Simulation summary

We ran r2SCAN on Cd4Zn2SSe5 in P3m1, No. 156 and found that its energy of formation is -0.77 eV per atom. When Pb2HfTiO6 in P4/mmm, No. 123 is calculated with PBE (remark: doubtful), the hole mass (harmonic mean over directions) is 0.458 m_e. We ran PBEsol on YFe2 in P63/mmc (+0.75% biaxial strain in the (0001) plane) and found that its volume is 15.3 Å³ per atom. We ran revPBE on K2RuCl3Br3 in R3m, No. 160 and found that its density of states within about 0.2 eV of the Fermi level is 0.648 states/eV per atom, its spin polarisation near the Fermi level is -99.99 % and its largest spin moment on one atom is 1.440 μB. When Ru2CoNiAl4 in Cmmm, No. 65 (biaxially strained by -2% in the (001) plane) is calculated with r2SCAN, the longest distance from Al to its first shell of neighbours is 2.998 Å and the strain normal to the (001) plane is 1.787 %. When Cr2ZrCN2 in I4mm (-3.6% biaxial strain in the (001) plane, other dimensions held) is calculated with r²SCAN+rVV10, the density of states within about 0.2 eV of the Fermi level is 0.435 states/eV per atom, the spin polarisation near the Fermi level is 61.36 % and the largest spin moment on one atom is 2.741 μB. When HfTiNb2O8 in I-42m, No. 121 is calculated with PBEsol (remark: doubtful), the net moment is 0.17 μB per atom. When NaBiS2 in I41/amd (+2% biaxial strain in the (001) plane) is calculated with PBEsol, the strain normal to the (001) plane is -0.781 %. When Hf3TeSSe4 in Cm, No. 8 is calculated with PET-OMat-S (machine-learned potential) (remark: doubtful: it relaxed to a cell whose proportions differ from the given one's by over 8%; without LO-TO splitting), the top optical phonon is 277 cm⁻¹. As measured, unstrained Ga2S3 (monoclinic, Cc) has a band gap of 3.05 eV (single crystal, 300 K, thermoreflectance). When digallium trisulfide in P-3m1, No. 164 (same cell size and shape as In2S3) is calculated with PBE0, the calculated smallest direct gap is 2.111 eV. Measurements on WN (P-6m2) find a volume of 10.23 Å³/atom (diffraction). When WN in P63mc is calculated with rSCAN, the volume is 11.7 Å³ per atom. When tantalum disilicide in Fm-3m, No. 225 is calculated with PET-OMAD-S (machine-learned potential), the energy relative to the MoSi2 type structure is 805.4 meV/atom. We ran PET-OMat-S (machine-learned potential) on Ti2Ni2GeSi3 in Pm (remark: without LO-TO splitting) and found that its top optical phonon is 378 cm⁻¹. In the lab, VN (Fm-3m) shows a Debye temperature of 420 K (B1, calorimetric, computed per mole of metal atoms only, low-temperature specific heat). In the lab, VN (Fm-3m) shows a Poisson's ratio of 0.256 (film, VRH average of measured elastic constants). In the lab, VN (cubic, Fm-3m) shows a C44 of 138 GPa (epitaxial single-crystal film on MgO(001), 1.2 um thick, SAW velocity directional variation). We ran PBE on rock-salt vanadium(III) nitride in Fm-3m, No. 225 and found that its elastic constant C44 is 126.7 GPa, its Poisson's ratio (Hill average) is 0.284, its longitudinal speed of sound in a polycrystal is 9.324 km/s, its transverse speed of sound in a polycrystal is 5.122 km/s and its elastic Debye temperature is 823.9 K. We ran PBEsol on Ti2TaVGe2Si6 in C2, No. 5 and found that its shortest distance from Si to its first shell of neighbours is 2.489 Å and its longest distance from Si to its first shell of neighbours is 3.272 Å. We ran PBE+D3(BJ) on MoCrO5S in Pm, No. 6 (biaxially strained by -0.5% in the (001) plane) and found that its calculated band gap is 1.18 eV. When HfVO4 in P21, No. 4 (FM) is calculated with LDA+U, the net moment is 0.17 μB per atom. When LiBSe2 in P3m1, No. 156 ((0001) plane strained biaxially by +3%, remaining dimensions unchanged) is calculated with LDA, the lowest optical phonon at the zone centre (negative if imaginary) is 21.36 cm⁻¹. When HCl (Cmc21) at ambient pressure is measured, the volume is 19.77 Å³/atom (diffraction). We ran PET-MAD-S 1.6+D3(BJ) (machine-learned potential) on hydrogen chloride in I4mm, No. 107 (at 3 GPa) and found that its volume is 15.1 Å³ per atom. When TiV3Co4Si4 in Pm (+1.6% uniaxial strain along [100], other dimensions held) is calculated with PET-OMat-S (machine-learned potential), the energy relative to the unstrained cell is 2.960 meV/atom and the uniaxial stress, positive in tension is 4.758 GPa. We ran AM05 on Ca3BiCl3 in Pm-3m, No. 221 and found that its mean electron mass is 0.43 electron masses. We ran PBEsol on Al6N5P in P3m1, No. 156 (biaxially strained by -2% in the (0001) plane) and found that its density of states within about 0.4 eV of the Fermi level is 0.120 states/eV per atom and its mean in-plane stress, positive in tension is -5.076 GPa. When In4Al2N4AsP in Cm, No. 8 is calculated with LDA, the volume is 16.7 Å³ per atom. We ran LDA on Pb2SiC in P-6m2, No. 187 and found that its lowest optical phonon at the zone centre (negative if imaginary) is -256.1 cm⁻¹.